Computed values

The (11-20) facet of InGaP2 (No. 156) (d_slab = 6.0 Å) was studied in PBEsol+D3, where its EA equals 4.47 eV.
Within r²SCAN, a neutral Al vacancy (V_Al) in Sc3AlN4 (No. 65) (supercell size: 32 atoms) (remark: doubtful) is found to have a net magnetic moment of the simulation cell (spin only) of 0.983 μB.
A neutral Mg vacancy (V_Mg) (site 1 of 2) in Mg3ZnO4 (No. 166) (relative to the pure elements, supercell of 32 atoms) was studied in WC (remark: doubtful: it includes the strain energy of another functional's geometry), where its defect formation enthalpy ΔH_f equals 8.24 eV.
Within PBE, the (11-20) facet of CuPt-ordered In2AsSb (d_slab = 8.9 Å) is found to have a valence band maximum below the vacuum level of 4.71 eV.
Within PET-MAD-S 1.6 (machine-learned potential), the (10-10) facet of Ti2NbAl3 (No. 164) (d_slab = 11.7 Å) is found to have a γ_surf of 2.11 J/m².
A neutral Ge vacancy (V_Ge) in tantalum digermanide (TaGe2) (No. 153) (27-site supercell, μ_Ge at the Ge-rich limit) was studied in PET-MAD-S 1.6 (machine-learned potential), where its defect formation enthalpy ΔH_f equals 0.84 eV.
Within PBE, the (101) facet of rutile tin(IV) oxide (No. 136) (d_slab = 10.8 Å) is found to have a γ_surf of 1.38 J/m².
The (001) surface of Hf3C2N (I4/mmm) (20.6 Å film) was studied in AM05, where its γ_surf equals 2.04 J/m².
Within PBE, the (11-20) facet of MnFeSe2 (No. 164) (d_slab = 3.8 Å) is found to have an E_vac − E_F of 5.18 eV.
Neutral S on the Se site (S_Se) in a sheet of Ga2SeS (supercell size: 32 atoms) was studied in HSE06, where its valence band maximum below the vacuum level equals 6.55 eV.
Within PBE, a (111)-oriented film of metallic silver (Ag) (approx. thickness 9 Å, Cu instead of the outermost Ag) is found to have a calculated band gap E_g of 0.00 eV.
The (11-20) facet of NaCoOTe (No. 160) (d_slab = 6.5 Å) was studied in PBEsol (remark: doubtful: the cells may differ in a second way, such as a distortion that only some of them made, so their differences needn't come from the stated change), where its valence band maximum below the vacuum level equals 3.96 eV.
Within PBEsol, a neutral Nb vacancy (V_Nb) in Li2TaNbO6 (No. 146) (supercell size: 40 atoms) is found to have a net magnetic moment of the simulation cell (spin only) of 5 μB and a maximum spin magnetic moment on a single atom of 0.776 μB.
A neutral Pb vacancy (V_Pb) (3-fold site) in CrPb2O5 (No. 12) (supercell size: 32 atoms) was studied in PBE, where its mean outward NN displacement Δr around the defect equals 0.457 Å and its largest displacement magnitude among host-lattice atoms equals 0.931 Å.
The (110) facet of cubic zirconium(III) nitride (d_slab = 6.5 Å) was studied in PBE, where its density of states within about 0.2 eV of the Fermi energy equals 0.467 states/eV per atom.
Within r²SCAN+D3(BJ), BeGeAs2 (R3m) is found to have a density of states within about 0.4 eV of the Fermi energy of 0.048 states/eV per atom.
A neutral Te vacancy (V_Te) (site 3 of 3) in Bi2Sb2Se3Te3 (No. 8) (relative to the pure elements, supercell of 30 atoms) was studied in PET-MAD-S 1.6+D3(BJ) (machine-learned potential), where its defect formation enthalpy ΔH_f equals 1.94 eV.
The (010) facet of dicalcium lead tetraoxide (Ca2PbO4) (No. 55) (d_slab = 4.9 Å) was studied in MS2, where its calculated band gap E_g equals 2.04 eV. Measurements on bulk Ca2PbO4 (orthorhombic, Pbam) find a band gap of 2.94 eV (powder).
LiSc2NbO6 (No. 6) was studied in PBEsol (remark: doubtful), where its reciprocal of the direction-averaged inverse hole effective mass equals 2.314 m0.
Within PET-OMat-S (machine-learned potential), CdHgZn3S5 (No. 160) is found to have a Voigt–Reuss–Hill shear modulus of 24.65 GPa, a VRH Young's modulus of 64.96 GPa, an elastic stiffness c11 of 90.00 GPa, an elastic stiffness c12 of 43.55 GPa, an elastic stiffness c13 of 38.21 GPa and an elastic stiffness c33 of 115.8 GPa.
Within LDA, the (100) facet of orthorhombic platinum monosilicide (No. 62) (d_slab = 11.2 Å) is found to have a density of states within about 0.2 eV of the Fermi energy of 0.284 states/eV per atom.
Within PET-OMat-S (machine-learned potential), neutral Zr on the Pb site (Zr_Pb) in Hf2ZrMoPb2 (No. 12) (relative to the pure elements, supercell of 36 atoms) is found to have a defect formation enthalpy ΔH_f of 1.13 eV.
Be2YNbSi2 (P-3m1) (under +2% of biaxial strain in the (0001) plane (on the ordered crystal's own axes)) was studied in PBEsol, where its a-axis length equals 3.797 Å and its cell length c equals 7.215 Å.
The (0001) surface of ScAu3 (P63/mmc) (4.8 Å film) was studied in LDA, where its E_vac − E_F equals 4.85 eV.
A Nb-on-Ti substitution (Nb_Ti) in TiOsP (No. 189) (16.7% Nb-doped) was studied in PBEsol, where its a-axis length equals 6.203 Å, its cell length c equals 3.711 Å, its mean dopant-site bond length (CN = 15) equals 2.894 Å and its change in average atomic volume equals 0.654 %.
The (11-20) facet of CdGePAs (No. 160) (d_slab = 8.1 Å) was studied in r²SCAN, where its valence band maximum below the vacuum level equals 5.02 eV.
Within r²SCAN, a substitutional P impurity (P_C) in a sheet of carbon (C) (site fraction 1/32) is found to have an EA of 4.06 eV.
Al substituting for Ge in Ge2SiN4 (I-42d) (1 in 8) was studied in PBE (remark: doubtful: it includes the strain energy of another functional's geometry), where its ΔE_sub equals -1.68 eV.
Within PBEsol, the (100) facet of K5Cl3Br2 (No. 71) (d_slab = 9.0 Å) is found to have a γ_surf of 0.26 J/m².
TiMoW2Fe8 (No. 156) was studied in LDA, where its formation energy equals -0.24 eV/atom.
The (010) facet of TiPdSi2 (No. 11) (d_slab = 3.5 Å) was studied in vdW-DF-cx, where its E_vac − E_F equals 4.40 eV.
Within PBE, WMoGeSi3 (No. 38) is found to have a formation energy of -0.30 eV/atom.